Simulation summary

formula	symmetry	system	theory	remark	result	experiment
AsCoRu	F-43m	-	PET-OMat-S (machine-learned potential)	-	lowest ω_opt(Γ) (< 0 if imaginary) 181.3 cm-1	-
CNi3	P6322	-	DFT (LDA)	-	formation energy per atom 0.01 eV per atom	CNi3 (R-3c): formation enthalpy = 9.2 kcal/mol (298 K)
C6H4BrNO	P21	at 1 GPa	rVV10	-	mean atomic volume 10.9 A^3/atom	C6H4BrNO (P21) at ambient pressure: volume = 11.84 Å³/atom (100 K, diffraction)
Ni2PdSn	P4/mmm	-	PET-OMat-S (machine-learned potential)	-	lowest ω_opt(Γ) (< 0 if imaginary) 114.9 cm-1	-
Zr8SiC3	R-3m	at 8 GPa	DFT (PBEsol)	-	mean atomic volume 17.1 A^3/atom	-
NbMoRuCo	F-43m	-2.4% uniaxial strain along [111]	AM05	-	theoretical energy gap 0.00 eV	-
Li	Im-3m	-	WC	-	density of electronic states g(E) within roughly 0.2 eV on either side of the Fermi level 0.482 states/eV per atom; mean carrier speed at the Fermi energy 8.416 10⁵ m/s; modulus of rigidity (Hill average) 4.30 GPa; polycrystalline Young's modulus (Hill) 11.65 GPa; c11 14.43 GPa; c12 12.87 GPa	shear modulus = 4.24 GPa (bcc, 298 K), Young's modulus = 11.7 GPa (bcc), C11 = 13.4 GPa (single crystal), C12 = 11.44 GPa (bcc, single crystal, 298 K)
AgCNO	Cmcm	-	N12-SX	-	theoretical min. direct gap 3.371 eV	-
Co3CuPt4	P4/mmm	-	DFT (r2SCAN)	-	S-wave velocity of the polycrystalline material 2.383 km/s; elastic Debye temperature θD 334.9 K	-
C2H2N2S	Pnma	at 2 GPa	r2SCAN+D3(BJ)	-	mean atomic volume 12.2 A^3/atom	-
CdZnS2	P4/mmm	on the lattice of CdZnSe2	DFT (PBEsol)	-	c13 37.59 GPa; c33 61.38 GPa; c44 36.35 GPa; Hill-averaged Poisson ratio 0.283; vL (polycrystal) 3.942 km/s; S-wave velocity of the polycrystalline material 2.168 km/s	-
Cl7IMo2O2	P1	+1.5% biaxial strain in the (100) plane	r2SCAN+rVV10	doubtful	harmonic mean of the directional hole effective masses 3.649 m_e	-
Ge2Te3	P-31m	+1.5% uniaxial strain along [0001]	r2SCAN+rVV10	-	unit cell dimension a 6.931 Å; lattice parameter c 7.181 Å; crystal density 5.871 g cm⁻³; mean nearest-neighbor separation 2.617 Å; shortest Ge–X distance (X in the first shell) 2.418 Å; longest Ge–neighbour distance in the first coordination sphere 2.932 Å	-
Ca3F2Sn	Cmcm	at 2 GPa	hybrid DFT (HSE06)	-	unit cell dimension a 8.898 Å; b lattice parameter 11.45 Å; lattice parameter c 5.233 Å; crystal density 3.450 g cm⁻³; mean nearest-neighbor separation 2.439 Å; shortest Sn–X distance (X in the first shell) 3.293 Å	-
La2Pt3Hg3	Amm2	-0.8% biaxial strain in the (001) plane	DFT (r2SCAN)	-	longest Pt–neighbour distance in the first coordination sphere 3.149 Å; εzz (z normal to the (001) plane) 1.299 %	-
Al2Ge3NiPt4	Amm2	-	DFT (r2SCAN)	-	density of electronic states g(E) within roughly 0.2 eV on either side of the Fermi level 0.356 states/eV per atom	-
Al9NbTi2	C2/m	-	DFT (r2SCAN)	-	density of electronic states g(E) within roughly 0.4 eV on either side of the Fermi level 0.333 states/eV per atom	-
C12Cl8N4S2	C2/m	-	HISS+SOC	-	theoretical min. direct gap 1.424 eV	-
CaIn2	P63/mmc	+1.5% biaxial strain in the (11-20) plane	DFT (PBEsol)	-	density of electronic states g(E) within roughly 0.2 eV on either side of the Fermi level 0.174 states/eV per atom; energy relative to the unstrained structure 2.988 meV per atom; average in-plane stress (tensile positive) 1.196 GPa	-
Ca2O4Sn	Pbam	-1.5% biaxial strain in the (001) plane	hybrid DFT (HSE06)	-	theoretical min. direct gap 4.626 eV; energy relative to the unstrained structure 5.353 meV per atom; average in-plane stress (tensile positive) -4.161 GPa	unstrained Ca2O4Sn (Pbam): band gap = 5.05 eV
Ga2O8SbTa	Cmmm	-	DFT (PBEsol)	without LO-TO splitting	highest-frequency Γ mode without LO–TO splitting 818 cm-1	-
Al4CoMn3	P4/mmm	-	DFT (r2SCAN)	-	formation energy per atom -0.38 eV per atom	-
Be2Mg3Se2Te3	R3m	+1% biaxial strain in the (0001) plane	B3LYP	-	theoretical energy gap 2.79 eV	-
BeHg2Te3	I4/mmm	-	DFT (r2SCAN)	-	mean atomic volume 25.8 A^3/atom	-